First-principles data

PET-OMat-S (machine-learned potential) predicts that YGa3N4 (yttrium gallium nitride) (space group R3m, #160) (remark: without LO-TO splitting) has a highest Γ-point phonon frequency of 697 cm-1.
r²SCAN gives HfZr2 (space group P6/mmm) (remark: without LO-TO splitting) a highest Γ-point phonon frequency of 160 cm-1.
GGA-PBEsol gives the Mg-Ce-Sn compound MgCeSn (space group I4/mmm, #139) (remark: without LO-TO splitting) a highest Γ-point phonon frequency of 242 cm-1.
HSE gives LaAg2GeSi (space group I4mm, #107) (remark: without LO-TO splitting) a highest Γ-point phonon frequency of 357 cm-1.
HSE gives the Mn-Pt-Ga compound MnPt2Ga (space group Fm-3m, #225) (remark: without LO-TO splitting) a highest Γ-point phonon frequency of 223 cm-1.
MACE-MPA-0 (machine-learned potential) predicts that HgMn4S2Te3 (space group R3m, #160) (remark: not the ground state; without LO-TO splitting) has a highest Γ-point phonon frequency of 283 cm-1.
GGA-PBEsol gives ZnHfN2 (space group P3m1) (remark: without LO-TO splitting) a highest Γ-point phonon frequency of 696 cm-1.
r²SCAN predicts that SrPt2Hg3 (space group P6/mmm) (remark: without LO-TO splitting) has a highest Γ-point phonon frequency of 167 cm-1.
r²SCAN gives CdZnS2 (cadmium zinc sulfide) (space group R3m, #160) (remark: without LO-TO splitting) a highest Γ-point phonon frequency of 338 cm-1.
SOGGA predicts that CoPd3 (space group P4/mmm) (-1% biaxial strain in the (001) plane) (remark: without LO-TO splitting) has a highest Γ-point phonon frequency of 260 cm-1.
GGA-PBEsol gives Ti2TaMoNb2C6 (space group C2) (-1.5% biaxial strain in the (001) plane) (remark: without LO-TO splitting) a highest Γ-point phonon frequency of 728 cm-1.
PET-MAD-S 1.6 (machine-learned potential) gives the Hf-Mo-Cu compound HfMoCu (space group P4/nmm, #129) (remark: without LO-TO splitting) a highest Γ-point phonon frequency of 236 cm-1.
r2SCAN+D3(BJ) predicts that indium monosulfide (space group R-3m, #166) (remark: without LO-TO splitting) has a highest Γ-point phonon frequency of 296 cm-1. Experimentally, InS (Pnnm) has a highest zone-centre phonon of 317.6 cm⁻¹ (single crystal, 300 K, Raman scattering).
PET-OMAD-S (machine-learned potential) gives indium phosphide (space group P42/mnm, #136) (remark: without LO-TO splitting) a highest Γ-point phonon frequency of 338 cm-1. As measured, InP (F-43m) has a highest zone-centre phonon of 304 cm⁻¹ (at room temperature, by Raman scattering, on a single crystal).
r²SCAN predicts that Li5CdCu4 (space group Cmmm) (remark: without LO-TO splitting) has a highest Γ-point phonon frequency of 440 cm-1.
r²SCAN predicts that Ge5SiN8 (space group F-43m, #216) (ε_biax = +1.5% in the (111) plane) (remark: without LO-TO splitting) has a highest Γ-point phonon frequency of 850 cm-1.
r²SCAN predicts that Sn6CSi3 (space group R3m) (remark: without LO-TO splitting) has a highest Γ-point phonon frequency of 705 cm-1.
r²SCAN gives Ca6SnO8 (calcium tin oxide) (space group Fm-3m, #225) (under 4.5 GPa pressure) (remark: without LO-TO splitting) a highest Γ-point phonon frequency of 553 cm-1.
SevenNet-l3i5 (machine-learned potential) gives Y2BiO2 (yttrium bismuth oxide) (space group I4/mmm, #139) (ε_biax = +2.4% in the (100) plane) (remark: without LO-TO splitting) a highest Γ-point phonon frequency of 487 cm-1.
HSE predicts that Al5AsSb4 (space group R3m, #160) (+1% [1-100] uniaxial strain) (remark: without LO-TO splitting) has a highest Γ-point phonon frequency of 362 cm-1.
PET-MAD-S 1.6+D3(BJ) (machine-learned potential) predicts that stannite Cu2HgSnSe4 (space group I-42m) (remark: without LO-TO splitting) has a highest Γ-point phonon frequency of 226 cm-1.
PET-MAD-S 1.6 (machine-learned potential) gives RbLi2SbBr6 (space group R-3, #148) (remark: without LO-TO splitting) a highest Γ-point phonon frequency of 252 cm-1.
HSE gives ZrNbNiSi3 (zirconium niobium nickel silicide) (space group Amm2, #38) (remark: without LO-TO splitting) a highest Γ-point phonon frequency of 387 cm-1.
r²SCAN predicts that Hg3MgS2Se2 (space group Cmm2, #35) (remark: without LO-TO splitting) has a highest Γ-point phonon frequency of 329 cm-1.